{"formula": "In2As", "sg": "P6_3/mmc", "xc": "r²SCAN", "remark": "without LO-TO splitting", "highest phonon wavenumber at q = 0 (without LO–TO splitting) [cm^-1]": 122}
{"formula": "zinc-blende cadmium selenide", "case": "+1.5% uniaxial deformation along [110]", "experimental value": "unstrained CdSe (zincblende, F-43m): zone-centre TO phonon 169 cm⁻¹ (300 K)", "xc": "PBE0", "remark": "without LO-TO splitting", "highest phonon wavenumber at q = 0 (without LO–TO splitting) [cm^-1]": 163}
{"formula": "tetragonal potassium azide", "case": "-2% uniaxial deformation along [100]", "experimental value": "unstrained KN3 (I4/mcm): highest zone-centre phonon 2002 cm⁻¹ (infrared)", "xc": "r²SCAN", "remark": "without LO-TO splitting", "highest phonon wavenumber at q = 0 (without LO–TO splitting) [cm^-1]": 2112}
{"formula": "FeSi-type RuGe", "case": "-3% uniaxial deformation along [001]", "xc": "r²SCAN", "remark": "without LO-TO splitting", "highest phonon wavenumber at q = 0 (without LO–TO splitting) [cm^-1]": 304}
{"formula": "Ba2SrSc", "sg": "P4mm", "xc": "GGA-PBEsol", "remark": "without LO-TO splitting", "highest phonon wavenumber at q = 0 (without LO–TO splitting) [cm^-1]": 149}
{"formula": "LaBr2 (lanthanum dibromide)", "sg": "R3m", "case": "ε_biax = +2.4% in the (0001) plane, all other strains zero", "xc": "rVV10", "remark": "without LO-TO splitting", "highest phonon wavenumber at q = 0 (without LO–TO splitting) [cm^-1]": 167}
{"formula": "Zr5Te", "sg": "Cmmm", "case": "under 8 GPa pressure", "xc": "HISS", "remark": "without LO-TO splitting", "highest phonon wavenumber at q = 0 (without LO–TO splitting) [cm^-1]": 220}
{"formula": "cubic Laves phase Cr2Nb", "case": "-1.2% uniaxial deformation along [110]", "xc": "HSE06", "remark": "without LO-TO splitting", "highest phonon wavenumber at q = 0 (without LO–TO splitting) [cm^-1]": 419}
{"formula": "LiLa2AuO2Te2", "sg": "P-4m2", "xc": "r²SCAN+D3(BJ)", "remark": "without LO-TO splitting", "highest phonon wavenumber at q = 0 (without LO–TO splitting) [cm^-1]": 413}
{"formula": "SnRuGe", "sg": "F-43m", "xc": "PET-OMat-S (machine-learned potential)", "remark": "without LO-TO splitting", "highest phonon wavenumber at q = 0 (without LO–TO splitting) [cm^-1]": 170}
{"formula": "YbCs2Cl4", "sg": "I4/mmm", "case": "ε_biax = +1.5% in the (001) plane, all other strains zero", "xc": "HSE06", "remark": "without LO-TO splitting", "highest phonon wavenumber at q = 0 (without LO–TO splitting) [cm^-1]": 206}
{"formula": "AgRb5C2O6F2", "sg": "Pm", "xc": "r²SCAN", "remark": "without LO-TO splitting", "highest phonon wavenumber at q = 0 (without LO–TO splitting) [cm^-1]": 1469}